Crystal	Symmetry	Functional	Remark	Calculated band-gap energy [eV]	measured
Rb2Sn2O3	R-3m	HSE06	-	1.64	-
Rb2Mg7Mo12O32	P-3m1	HSE06	-	2.71	-
SrBi12Sc10ZrO36	P1	r2SCANh	-	3.47	-
BBe$_{4}$PS$_{4}$	R3m	HSEsol	-	3.31	-
Cd$_{2}$STe	Pna2$_{1}$	HSE06	-	1.78	-
H$_{2}$O$_{4}$SiZn	Pc	r2SCAN+D4	-	4.12	-
As$_{4}$CsPd$_{4}$Rh$_{4}$Zn$_{2}$	P4/mmm	r2SCAN+rVV10	-	0.00	-
Mg$_{3}$O$_{16}$RuS$_{4}$	C2/m	HSE06	-	3.54	-
STe$_{2}$Y$_{2}$	R$\bar{3}$m	HSE06	-	1.27	-
VAs2	I4/mcm	r²SCAN	-	0.00	-
Rb2Bi6O3S6Cl2	P-1	r2SCAN+rVV10	-	1.17	-
Mo$_{16}$O$_{87}$SeV$_{16}$	R3m	HSE06	-	0.98	-
scheelite-type MoO$_{4}$Pb	-	HSE06	-	3.62	-
Ca2HfTiO6	R3	r²SCAN	-	4.33	-
Fe$_{3}$Na$_{3}$O$_{12}$Te$_{2}$	Ia$\bar{3}$d	HSE06	-	3.99	-
RbKSn2O3	R-3m	HSE06	-	1.69	-
Cu$_{3}$Ge$_{4}$KS$_{12}$Si$_{3}$	P$\bar{4}$3n	HSE06	-	3.09	-
Al$_{2}$As$_{2}$Ca	R$\bar{3}$m	r2SCAN+rVV10	-	0.45	-
beta-Zn2V2O7	C2/m	an optimally tuned hybrid with spin-orbit coupling	-	3.91	-
Sr2LaAlO5	Ima2	HSE06	-	5.51	-
CuGa$_{3}$Ni	P3m1	r²SCAN	-	0.00	-
2H-Te$_{2}$W	P6$_{3}$/mmc	HSE06	-	1.24	Te2W (6-layer polytype, Pmn21): band gap = 0.03 eV (film, doped, 2 layers, 10 K, ARPES)
Ba3Cu2Sc2O5Se2	I4/mmm	HSE06	-	2.80	band gap = 3.05 eV (powder, diffuse reflectance)
Ba4Sb2Te	Pbam	HSE06	-	0.66	-
As$_{4}$BrC$_{12}$F$_{31}$N$_{12}$	P1	an optimally tuned hybrid with spin-orbit coupling	-	8.15	-
B3As2P	Cmc21	HSE06+D3	-	1.74	-
Bi$_{2}$Ge$_{2}$O$_{7}$	Fd$\bar{3}$m	HSE06	-	3.77	-
As$_{6}$Pd$_{2}$Pt	P2$_{1}$/c	r2SCAN+rVV10	-	0.00	-
NiO$_{2}$Sr	C2/c	HSE06	-	3.74	-
AuNbTi	P4/nmm	rev-vdW-DF2	-	0.00	-
Be$_{3}$CdS$_{4}$	I$\bar{4}$2m	HSE06	-	4.10	-
Sr3Nd4O9	C2/m	r2SCANh	4f levels left out	4.08	-